Crystal; Space group; Case; Functional; Remark; Calculated Eg [eV]; experiment
β′-MoO3; P21/c; -; HISS; doubtful; 3.33; MoO3 (orthorhombic layered, Pnma): band gap = 3.0 eV
Co1 O6 Pt3; Cmmm; at 4 GPa; hybrid DFT (HSE06); not the ground state; 1.31; -